Q: What does PBE give for Si2GeSn (Pmm2) (-1.6% biaxial strain in the (001) plane)?
A: The lattice parameter a is 4.030 Å, the unit cell dimension b is 4.056 Å, the cell parameter along the c axis is 5.930 Å, the crystallographic density Dx is 4.240 g cm⁻³, the mean distance to the closest neighbouring atom is 2.456 Å and the shortest Ge–neighbor distance in the first coordination shell is 2.442 Å.

In the lab, ScNiSb (F-43m) shows a = 6.07 Å (X-ray diffraction).
Task: estimate the PBE result for half-Heusler ScNiSb.
Answer: lattice parameter a 6.120 Å, crystallographic density Dx 6.531 g cm⁻³ and mean distance to the closest neighbouring atom 2.650 Å

Experimentally, PtBi2 (Pa-3) has a = 6.683 Å (α, cubic, powder, X-ray diffraction) and a density of 13.526 g/cm³ (pyrite, 298 K).
Q: What does PBE give for cubic PtBi2?
A: The lattice parameter a is 6.832 Å, the crystallographic density Dx is 12.77 g cm⁻³, the mean distance to the closest neighbouring atom is 2.823 Å and the minimum Pt–neighbor distance d_min is 2.823 Å.

Q: What does PBEsol give for lead zirconium titanium oxide (Pb2ZrTiO6) (I4/m) ((001) plane strained biaxially by +2.4%)?
A: The lattice parameter a is 5.788 Å, the cell parameter along the c axis is 7.979 Å, the crystallographic density Dx is 8.070 g cm⁻³, the mean distance to the closest neighbouring atom is 2.121 Å, the shortest Pb–neighbor distance in the first coordination shell is 2.665 Å and the d_max from Pb to its first coordination shell is 3.065 Å.

As measured, Fe3Sn (Ni3Sn type (D0_19), P63/mmc) has a = 5.458, c = 4.361 Å (X-ray diffraction).
Q: What does PBE give for D019 Fe3Sn (P63/mmc) (spins alternating (0001) planes)?
A: The lattice parameter a is 5.347 Å, the cell parameter along the c axis is 4.452 Å, the crystallographic density Dx is 8.623 g cm⁻³ and the mean distance to the closest neighbouring atom is 2.513 Å.

Q: What does r2SCAN give for SnSi7C8 (P3m1) ((0001) plane strained biaxially by -2.4%)?
A: The lattice parameter a is 3.063 Å, the cell parameter along the c axis is 20.75 Å, the crystallographic density Dx is 4.053 g cm⁻³, the mean distance to the closest neighbouring atom is 1.882 Å, the shortest C–neighbor distance in the first coordination shell is 1.831 Å and the d_max from C to its first coordination shell is 2.024 Å.

Task: estimate the rev-vdW-DF2 result for PbGeO2 (P4/nmm).
Answer: lattice parameter a 3.804 Å, cell parameter along the c axis 9.745 Å, crystallographic density Dx 7.345 g cm⁻³ and mean distance to the closest neighbouring atom 2.178 Å

Task: estimate the r2SCAN+D3(BJ) result for Pt2Se3Te (P-3m1).
Answer: lattice parameter a 3.821 Å, cell parameter along the c axis 20.48 Å, crystallographic density Dx 9.679 g cm⁻³, mean distance to the closest neighbouring atom 2.564 Å, shortest Pt–neighbor distance in the first coordination shell 2.535 Å and d_max from Pt to its first coordination shell 2.650 Å

Q: What does PBEsol give for tungsten molybdenum nitride (WMoN2) (P3m1) (+1.5% uniaxial strain parallel to [0001])?
A: The lattice parameter a is 2.887 Å, the cell parameter along the c axis is 6.405 Å, the crystallographic density Dx is 11.06 g cm⁻³, the mean distance to the closest neighbouring atom is 1.998 Å, the shortest N–neighbor distance in the first coordination shell is 1.987 Å and the d_max from N to its first coordination shell is 2.062 Å.

Task: estimate the PBE result for iron nickel titanium oxide (FeNiTi2O6) (R3) ((0001) plane strained biaxially by -1%).
Answer: lattice parameter a 5.041 Å, cell parameter along the c axis 14.10 Å, crystallographic density Dx 4.919 g cm⁻³, mean distance to the closest neighbouring atom 1.920 Å, shortest Ni–neighbor distance in the first coordination shell 2.062 Å and d_max from Ni to its first coordination shell 2.123 Å

Q: What does PBE give for IrAuAg2 intermetallic (Pmm2)?
A: The lattice parameter a is 2.834 Å, the unit cell dimension b is 4.806 Å, the cell parameter along the c axis is 4.944 Å, the crystallographic density Dx is 14.91 g cm⁻³ and the mean distance to the closest neighbouring atom is 2.814 Å.

Q: What does PBE give for CoAgCu3 intermetallic (Imm2) (-1% uniaxial strain parallel to [010])?
A: The lattice parameter a is 2.653 Å, the unit cell dimension b is 3.625 Å, the cell parameter along the c axis is 13.52 Å, the crystallographic density Dx is 9.130 g cm⁻³, the mean distance to the closest neighbouring atom is 2.547 Å and the shortest Ag–neighbor distance in the first coordination shell is 2.653 Å.

Q: What does PBE+D3(BJ) give for SeS2 (C2)?
A: The lattice parameter a is 7.133 Å, the unit cell dimension b is 4.288 Å, the cell parameter along the c axis is 9.312 Å, the crystallographic density Dx is 3.338 g cm⁻³, the mean distance to the closest neighbouring atom is 2.144 Å and the β (conventional cell) is 90.77 degrees.

Task: estimate the r2SCAN+rVV10 result for SnReSe2Te2 (Pm) (under 3 GPa).
Answer: lattice parameter a 5.802 Å, unit cell dimension b 3.451 Å, cell parameter along the c axis 7.246 Å, crystallographic density Dx 8.262 g cm⁻³, mean distance to the closest neighbouring atom 2.592 Å and shortest Sn–neighbor distance in the first coordination shell 2.748 Å

In experiments on ErMn6Sn6 (P6/mmm), a = 5.493, c = 8.97 Å (hexagonal, ferrimagnetic, single crystal, 5 K, single-crystal neutron diffraction).
Task: estimate the PBE result for ErMn6Sn6 intermetallic (P6/mmm).
Answer: lattice parameter a 5.443 Å and cell parameter along the c axis 8.972 Å

Q: What does PBE give for sodium lanthanum zirconium oxide (NaLaZr2O6) (I-42m)?
A: The lattice parameter a is 5.735 Å, the cell parameter along the c axis is 8.389 Å, the crystallographic density Dx is 5.301 g cm⁻³, the mean distance to the closest neighbouring atom is 2.195 Å and the minimum Zr–neighbor distance d_min is 2.097 Å.

Q: What does PBE+U give for Zn4CrAlO7 (P63/mmc)?
A: The lattice parameter a is 3.210 Å and the cell parameter along the c axis is 33.15 Å.

Q: What does r2SCAN give for strontium indium silicide (SrInSi2) (P4/mmm) (under 0.5 GPa)?
A: The lattice parameter a is 4.613 Å, the cell parameter along the c axis is 4.253 Å, the crystallographic density Dx is 4.744 g cm⁻³, the mean distance to the closest neighbouring atom is 3.137 Å and the average of the 12 shortest interatomic distances from the In site is 3.179 Å.

Experimentally, PtSi (Pnma) has a = 5.577, b = 3.587, c = 5.916 Å (diffraction, on the paper's own axes) and a density of 12.394 g/cm³ (MnP type, X-ray density).
Task: estimate the PBEsol result for MnP-type PtSi.
Answer: lattice parameter a 5.585 Å, unit cell dimension b 3.608 Å, cell parameter along the c axis 5.913 Å, crystallographic density Dx 12.44 g cm⁻³, mean distance to the closest neighbouring atom 2.422 Å and minimum Pt–neighbor distance d_min 2.422 Å

Task: estimate the PBE result for niobium zirconium oxide (NbZr2O6) (P-3m1) ((11-20) plane strained biaxially by -0.5%).
Answer: lattice parameter a 3.584 Å, cell parameter along the c axis 8.754 Å, crystallographic density Dx 6.302 g cm⁻³, mean distance to the closest neighbouring atom 2.175 Å, shortest Zr–neighbor distance in the first coordination shell 2.197 Å and d_max from Zr to its first coordination shell 2.227 Å

Q: What does PBEsol give for HfZrGe2O8 (I-4m2) ((001) plane strained biaxially by -3%)?
A: The lattice parameter a is 6.477 Å, the cell parameter along the c axis is 6.388 Å, the crystallographic density Dx is 6.728 g cm⁻³, the mean distance to the closest neighbouring atom is 1.790 Å, the shortest Ge–neighbor distance in the first coordination shell is 1.738 Å and the d_max from Ge to its first coordination shell is 1.739 Å.

Q: What does r2SCAN give for TaMoN2 (P-6m2) (at 6 GPa)?
A: The lattice parameter a is 2.894 Å, the cell parameter along the c axis is 5.695 Å, the crystallographic density Dx is 12.26 g cm⁻³, the mean distance to the closest neighbouring atom is 2.195 Å and the average of the 6 shortest interatomic distances from the Mo site is 2.195 Å.

Task: estimate the PBE result for Ti4VCN4 (R3m).
Answer: lattice parameter a 2.996 Å, cell parameter along the c axis 36.66 Å, crystallographic density Dx 5.426 g cm⁻³ and mean distance to the closest neighbouring atom 2.105 Å

Q: What does PBEsol give for WSiC2 (P63mc)?
A: The lattice parameter a is 3.083 Å, the cell parameter along the c axis is 11.22 Å, the crystallographic density Dx is 8.483 g cm⁻³, the mean distance to the closest neighbouring atom is 1.931 Å, the shortest Si–neighbor distance in the first coordination shell is 1.870 Å and the d_max from Si to its first coordination shell is 1.949 Å.